DFT results

Ti₃Fe₄Si (space group #123) | phonons alone in PBEsol, at 300 K | 300 K mean free path of conduction electrons: 68.1 nm
Li₂BeGeO₄ (space group #31), temperature: 300 | Boltzmann equation in PET-MAD, on a structure that the potential relaxed and DFT didn't | mean LTC at room temperature (phonon Boltzmann equation, machine-learned force field): 27.40 W/m·K | BTE-calculated κ_latt in the direction of easiest heat flow at room temperature (ML interatomic potential): 34.12 W/m·K | lowest directional lattice thermal conductivity at room temperature from the Boltzmann transport equation with a machine-learning interatomic potential: 17.3 W/m·K | ratio of maximum to minimum directional lattice thermal conductivity at room temperature from the Boltzmann transport equation with a machine learning interatomic potential: 1.97 | directionally averaged lattice thermal conductivity κL of the isotopically pure crystal at room temperature from the phonon BTE with an ML potential: 29.23 W/m·K | average phonon linewidth as a percentage of frequency at room temperature from a BTE calculation with a machine learning potential (MLP): 0.6 %
Li₃VO₄ (lithium orthovanadate) (space group #215) | HSE06 | calculated band gap: 5.5 eV; vs experimental value: Li3VO4 (Pmn21): optical gap = 3.87 eV (single crystal, UV-visible transmission edge)
RbLiPdAs₂ (space group #63) | r²SCAN | net magnetization: 0.0 Bohr magnetons per atom
CsGaSiTe₄ (space group #82) | r²SCAN | heat of formation: -0.6 eV atom⁻¹
BaMgBi2 (space group I4/mmm), wavelength: 633, thickness: 10 | r2SCAN, from the optical spectrum | Drude plasma frequency: 3.16 eV
NbNi₅Ga₄ (space group #194), compare: mixture | RPBE against the same mixture | RPBE energy relative to the mixture of competing phases: 33 meV per atom
2H-molybdenum diselenide (space group #194) | r²SCAN | net magnetization: 0.0 Bohr magnetons per atom
KScH₃ (space group #221) | r²SCAN | volume: 14 Å3/atom
Li₁₂(PO₂S₂)(PO₄)₃ (space group #8), gap: G0W0 | G0W0 from r2SCAN (remark: may be a smaller cell's indirect gap) | calculated minimum direct G0W0 band gap without excitonic effects: 7.87 eV
YOBr (yttrium oxybromide) (space group #166), temperature: 300 | Boltzmann equation in r2SCAN+rVV10 | direction-averaged lattice contribution to the thermal conductivity at room temperature from Boltzmann transport theory at the r2SCAN level: 10.85 W/m·K | smallest eigenvalue of the κL tensor at room temperature (r2SCAN-BTE): 1.50 W/m·K | lattice thermal conductivity anisotropy κ_max/κ_min at room temperature (dispersion-corrected r2SCAN): 10.3 | r2SCAN+vdW average phonon linewidth-to-frequency ratio at room temperature: 1.2 % | coherence fraction κC/(κP + κC) at room temperature from r2SCAN BTE calculations: 1 %
Pb₃SnPo₄ (space group #221) | HSE06 | calculated band gap: 0.0 eV